{"compound": "rock-salt AgCl", "space_group": "Fm-3m", "method": "BEEF-vdW", "computed band-gap energy [eV]": 1.2, "experimental value": "band gap = 3.25 eV"}
{"compound": "2H-gallium(II) sulfide", "method": "r2SCAN+rVV10", "energy of cohesion [eV per atom]": 3.83}
{"compound": "AlTi₄N₃", "space_group": "P6₃/mmc", "method": "rVV10", "remark": "the same as without the splitting, since it is a metal in rVV10", "ω_max(Γ) with LO-TO splitting [cm^-1]": 587}
{"compound": "diamond-cubic germanium", "space_group": "Fd3̄m", "method": "r2SCANh", "remark": "without LO-TO splitting", "highest-frequency Γ mode without LO–TO splitting [cm^-1]": 303, "experimental value": "highest zone-centre phonon = 300.5 cm⁻¹ (diamond cubic, 300 K, micro-Raman spectroscopy)"}
{"compound": "alpha-magnesium antimonide", "method": "PBE+D3", "computed band-gap energy [eV]": 0.1, "experimental value": "band gap = 0.8 eV"}
{"compound": "orthorhombic GeS2", "space_group": "Fdd2", "method": "LAK", "lattice constant a [Å]": 11.942, "b-axis length [Å]": 22.899, "c-axis lattice parameter [Å]": 7.032, "experimental value": "a = 11.66, b = 22.34, c = 6.86 Å (diffraction, on the paper's own axes)"}
{"compound": "manganese germanium diphosphide chalcopyrite", "method": "PBE0", "E_form [eV per atom]": -0.3}
{"compound": "Li₂Pd₃B", "space_group": "P4₃32", "method": "r2SCAN+D4", "lattice constant a [Å]": 6.749, "experimental value": "a = 6.753 Å"}